At the DFT-LDA level, SnGe5Si2 (P3m1) shows a DOS near E_F (about ±0.4 eV) of 0.066 states/eV per atom.

According to AM05, NaLi5ZnGa2 (Cm) has a DOS near E_F (about ±0.4 eV) of 0.374 states/eV per atom.

At the DFT (PBEsol) level, a neutral Ag vacancy in silver subfluoride (Ag2F) (P-3m1) (27-atom cell) shows a DOS near E_F (about ±0.4 eV) of 0.117 states/eV per atom.

According to optB88-vdW, a Lu_Y center in Mg2YB6 (P2/m) (1/4 substitution) has a DOS near E_F (about ±0.4 eV) of 0.190 states/eV per atom.

At the DFT (PBEsol) level, a 2D slab of WTiSe4 shows a DOS near E_F (about ±0.4 eV) of 0.550 states/eV per atom.

At the DFT (PBEsol) level, ordered InSe0.75S0.25 (Pm-3m) shows a DOS near E_F (about ±0.4 eV) of 0.455 states/eV per atom.

At the r2SCAN meta-GGA level, Fe3Pt2Pd3Ni4 (P2/m) shows a DOS near E_F (about ±0.4 eV) of 0.620 states/eV per atom, an electron spin polarization in an energy window around E_F of -54.09 % and a maximum local spin moment of 3.387 Bohr magnetons.

At the LAK level, stannite Cu2MnSnS4 shows a DOS near E_F (about ±0.4 eV) of 0.028 states/eV per atom, an electron spin polarization in an energy window around E_F of 1.75 % and a maximum local spin moment of 4.379 Bohr magnetons. In experiments on it, the ordered moment is 4.28 μB (single crystal, for Mn, 2 K, single-crystal neutron diffraction).

According to rSCAN, a La_i^{0} center in LaB6 (Pm-3m) (periodic cell with 28 atoms) has a DOS near E_F (about ±0.4 eV) of 0.181 states/eV per atom.

According to rev-vdW-DF2, PdSe2 (Pa-3) has a DOS near E_F (about ±0.4 eV) of 0.567 states/eV per atom.

At the DFT-LDA level, Se substituting for Te in SnSiTe (P4/nmm) (1 in 8) shows a DOS near E_F (about ±0.4 eV) of 0.397 states/eV per atom.

At the rev-vdW-DF2 level, a Sb_Sn center (site 1 of 3) in CuSn3O4 (P4mm) (1/12 substitution) shows a DOS near E_F (about ±0.4 eV) of 0.122 states/eV per atom.

At the r2SCAN meta-GGA level, MgSnAs2 (R3m) (remark: doubtful: the average over energy may be far from the value at the Fermi level itself, and can even change the other way) shows a DOS near E_F (about ±0.4 eV) of 0.081 states/eV per atom.

At the DFT (PBE) level, LiAg7 (Fm-3m) shows a DOS near E_F (about ±0.4 eV) of 0.281 states/eV per atom.

At the DFT (PBE) level, a sheet of HfZr2TaS8 shows a DOS near E_F (about ±0.4 eV) of 0.291 states/eV per atom.

At the r2SCAN meta-GGA level, a Va_Si^{0} center (site 5 of 8) in ordered Hf0.5Ti0.5TaSi4 (Pm) (periodic cell with 24 atoms) shows a DOS near E_F (about ±0.4 eV) of 0.282 states/eV per atom.